Calculated properties

crystal  space group  system  method  result  expt.
ordered Zn2Si0.5Ge0.5O4  C2/m  -  HSE06  ΔHf -1.84 eV/atom  -
ZnNa2Br4  Cmmm  (001) plane strained biaxially by -1%  PET-MAD-S 1.6 (machine-learned potential)  strain energy 0.590 meV/atom; average in-plane normal stress (+ tensile, − compressive) -0.344 GPa  -
CrVO4 (chromium orthovanadate)  Cmmm  -  r2SCAN  atomic volume 9.7 Å^3/atom  CrVO4 (Cmcm): volume = 11.38 Å³/atom (diffraction)
Ag2HgGeSe2Te2  P1  -  PET-MAD-S 1.6 (machine-learned potential)  atomic volume 29.9 Å^3/atom  -
Al2Fe3Si  P-3m1  (0001) plane strained biaxially by -1%  PBEsol  electronic density of states near the Fermi level (within about 0.2 eV) 0.905 states/eV per atom; spin polarization P close to the Fermi level -31.05 %; maximum local spin moment 0.342 μB; average in-plane normal stress (+ tensile, − compressive) -5.032 GPa  -
Pt2NdSiGe  I4mm  +1.2% shear, axes [001] and [100]  PBEsol  net magnetization 0.69 μB/atom  -
ordered Zr5Cu2In0.5Ga0.5  Cmmm  -  PBEsol  atomic volume 18.7 Å^3/atom  -
Zr2K2O5  C2/m  cell parameters taken from K2Ti2O5  PBEsol+U  calculated energy band gap 3.97 eV  -